Computed values

1. CdSiNSb (P3m1), (11-20) surface, 9.8 Å film: LDA electron affinity (EA) 4.23 eV
2. β-TeO3, (11-20) face, film 7.6 angstroms in thickness: PBE electron affinity (EA) 8.16 eV
3. B3 AlAs, (110) face, film 22.3 angstroms in thickness: LAK electron affinity (EA) 4.09 eV [lab value: AlAs (F-43m): electron affinity 3.5 eV (300 K)]
4. Mg6SiSnGe (Imm2, orthorhombic), (100) face, film 9.2 angstroms in thickness: PBEsol electron affinity (EA) 3.45 eV
5. InBi2SbTe6, neutral Te monovacancy (next to 2 Bi and 1 In) in a sheet, supercell of 20 atoms: PBEsol (remark: doubtful) electron affinity (EA) 4.69 eV
6. SnTiO4 (I-4m2, tetragonal), (100) face, film 5.8 angstroms in thickness: PBE electron affinity (EA) 4.25 eV
7. wurtzite ZnO, (10-10) face, film 8.5 angstroms in thickness: PBE+D4 electron affinity (EA) 4.78 eV [lab value: electron affinity 4.6 eV ((10-10) face)]
8. c-BN, (110) face, film 7.7 angstroms in thickness: PBE electron affinity (EA) 4.10 eV [lab value: BN (cubic, F-43m): electron affinity -0.3 eV]